First-principles data

[B1WC] 3R-MoSe2, under uniaxial strain of +0.75% in the [11-20] direction: theoretical E_g^dir = 2.230 eV [experimental value: unstrained MoSe2 (2H, P63/mmc): smallest direct gap 1.69 eV (single crystal, 77 K, A exciton series limit, E perpendicular to c, exciton absorption series)]
[HSE06] sodium aluminum selenide (NaAlSe2) (#5), under uniaxial strain of +2.4% in the [010] direction: theoretical E_g^dir = 3.756 eV
[PBEsol+D3] InGeS3 (P-31m): theoretical E_g^dir = 1.377 eV
[TPSSh] BeAg2TiS4 (I-42m), -1% uniaxial strain along [100]: theoretical E_g^dir = 1.969 eV, ΔE vs. the undeformed cell = 0.228 meV per atom, σ (uniaxial, tension positive) = -0.336 GPa
[r²SCAN0] Cd3PbSeTe3 (#160): theoretical E_g^dir = 2.426 eV
[HSE12] Cu3AsS4 (#215), +3% isotropic strain within the (111) plane (remark: doubtful): theoretical E_g^dir = 1.200 eV [experimental value: unstrained Cu3AsS4 (Pmn21): smallest direct gap 1.44 eV (optical and photocurrent spectra)]
[DD-RSH-CAM] wurtzite GaP (P63mc): theoretical E_g^dir = 2.216 eV [experimental value: GaP (P63mc): band gap 2.19 eV (nanostructure, film, 10 K, photoluminescence excitation)]
[GLLB-SC] cadmium hafnium tin oxide (Cd2HfSnO6) (#146), -1.5% isotropic strain within the (0001) plane: theoretical E_g^dir = 4.100 eV
[LDA] CdZn3Se3Te (#8): theoretical E_g^dir = 0.265 eV
[ωB97X] Th4N4I3Br (I4mm): theoretical E_g^dir = 8.732 eV
[SCAN] magnesium zinc oxide (MgZnO2) (#156), +1% isotropic strain within the (0001) plane: theoretical E_g^dir = 2.071 eV [experimental value: MgZnO2 (alloy, P63mc): band gap 4.5 eV (film)]
[optB86b-vdW] As2Se3 (#164), biaxially strained by +2.4% in the (0001) plane, cell otherwise fixed: theoretical E_g^dir = 0.370 eV [experimental value: unstrained As2Se3 (phase not stated): smallest direct gap 2.0 eV (single crystal, 300 K, optical absorption)]
[HSE12] Mg2SiO4 (#164): theoretical E_g^dir = 7.200 eV [experimental value: Mg2SiO4 (forsterite, Pnma): band gap 8.7 eV (300 K, normal-incidence specular reflectance)]
[HSE06] sodium strontium phosphide (Na4SrP2) (#166): theoretical E_g^dir = 1.512 eV
[LDA] Ge2Sn4Se5Te (P3m1), -1.5% biaxial strain in the (11-20) plane, other dimensions held: theoretical E_g^dir = 0.353 eV
[vdW-DF-cx] calcium hafnium oxide (CaHfO3) (#148): theoretical E_g^dir = 5.128 eV
[r²SCAN0] ZrGeO4 (#65), at a pressure of 6 GPa: theoretical E_g^dir = 4.386 eV
[r2SCAN] In2Al3N5 (R-3m), -1% uniaxial strain along [11-20]: theoretical E_g^dir = 2.936 eV
[HSE06] lutetium aluminum tantalum oxide (LuAlTa2O8) (#44), using the ScAlTa2O8 cell parameters: theoretical E_g^dir = 4.544 eV
[HSE06] Mg2As2S4BrCl (Cm), on the lattice of Mg2Sb2S4BrCl: theoretical E_g^dir = 1.876 eV
[r2SCAN] potassium zinc antimonide (KZnSb) (#194): theoretical E_g^dir = 1.023 eV
[r2SCAN] Hf2ZrSSe5 (#8), +1% isotropic strain within the (001) plane: theoretical E_g^dir = 1.610 eV
[HSE06] CaMg2PAs (#156): theoretical E_g^dir = 2.807 eV, reciprocal of the direction-averaged inverse hole effective mass = 0.323 m_0, arithmetic mean of the Voigt and Reuss shear moduli = 42.08 GPa, E_VRH = 101.6 GPa, elastic tensor component C11 = 118.1 GPa, elastic tensor component C12 = 38.08 GPa
[HSE06] SrCuAgGeSSe3 (#1): theoretical E_g^dir = 1.343 eV